{"compound": "O8 Si1 Zr3", "space_group": "R-3m, No. 166", "method": "SevenNet-0 (machine-learned potential)", "atomic volume [Å³ per atom]": 10.8}
{"compound": "Cl2 Li5 P1 S4", "space_group": "Amm2, No. 38", "system": "+1.5% uniaxial strain along [010]", "method": "rev-vdW-DF2", "average electron effective mass [m0]": 1.28}
{"compound": "Ca2 K1 O6 Os1", "space_group": "Fm-3m, No. 225", "method": "GGA-PBE", "D_calc [g/cm3]": 4.396, "mean nearest-neighbour (NN) spacing [angstrom]": 2.157, "lattice constant a [angstrom]": 8.493, "⟨dNN⟩ (K site, 6-fold coordination) [angstrom]": 2.363}
{"compound": "C2 N3 Nb3 Zr2", "space_group": "R3m, No. 160", "system": "at 6 GPa", "method": "PET-OMat-S (machine-learned potential)", "atomic volume [Å³ per atom]": 11.4}
{"compound": "RuRhCo8", "space_group": "P3m1", "system": "-2% uniaxial strain along [11-20]", "method": "GGA-PBE", "atomic volume [Å³ per atom]": 11.5}
{"compound": "GeSi4C5", "space_group": "I-4", "system": "on the lattice of SnSi4C5", "method": "GGA-PBEsol", "mean nearest-neighbour (NN) spacing [angstrom]": 1.932, "⟨dNN⟩ (Ge site, 4-fold coordination) [angstrom]": 2.016}
{"compound": "ordered Cd0.5Zn0.5Se", "space_group": "P3m1, No. 156", "method": "GGA-PBE", "frequency of the lowest Γ-point optical mode (negative values denote imaginary frequencies) [cm-1]": 41.97}
{"compound": "B1 C1 Eu3 Pd7", "space_group": "P63/mmc, No. 194", "method": "PBE+U", "net spin moment [μB per atom]": 1.77}
{"compound": "epsilon-FeSi", "system": "-1% uniaxial strain along [001]", "experiment": "unstrained FeSi (cubic B20, P213): highest zone-centre phonon 454 cm⁻¹ (single crystal, 4 K, far-infrared reflectivity)", "method": "GGA-PBE", "remark": "without LO-TO splitting", "highest Γ-point phonon frequency [cm-1]": 471}
{"compound": "C1 Si3", "space_group": "C2, No. 5", "method": "r²SCAN", "ΔEf [eV/atom]": 0.43}
{"compound": "Ge1 Hf1 Rh1", "space_group": "P-62m, No. 189", "system": "+1.5% biaxial strain in the (10-10) plane", "method": "GGA-PBEsol", "near-Fermi-level density of states (DOS, window half-width ≈ 0.2 eV) [states/eV per atom]": 0.632, "energy relative to the unstrained structure [meV/atom]": 6.416, "direction-averaged in-plane stress σip (positive for tension) [GPa]": 4.327}
{"compound": "Ni1 Pt1 Si2", "space_group": "Pmn21, No. 31", "system": "at 6 GPa", "method": "GGA-PBE", "atomic volume [Å³ per atom]": 13.5}
{"compound": "Mo1 Re1 S4", "system": "ultrathin sheet", "method": "GGA-PBEsol", "remark": "doubtful: it includes the strain energy of another functional's geometry", "ΔEf [eV/atom]": -0.65}
{"compound": "zinc-blende Sn0.5Ge0.5", "method": "PET-OMAD-S (machine-learned potential)", "atomic volume [Å³ per atom]": 28.5}
{"compound": "SnGe2SiO8", "space_group": "P2/m", "method": "r²SCAN", "hole effective mass (harmonic mean over directions) [m0]": 1.426}
{"compound": "ordered Mg0.5Zn0.5O", "space_group": "P3m1, No. 156", "system": "+1.5% biaxial strain in the (0001) plane", "method": "GGA-PBE", "hole effective mass (harmonic mean over directions) [m0]": 0.880, "energy relative to the unstrained structure [meV/atom]": 4.002, "direction-averaged in-plane stress σip (positive for tension) [GPa]": 3.511}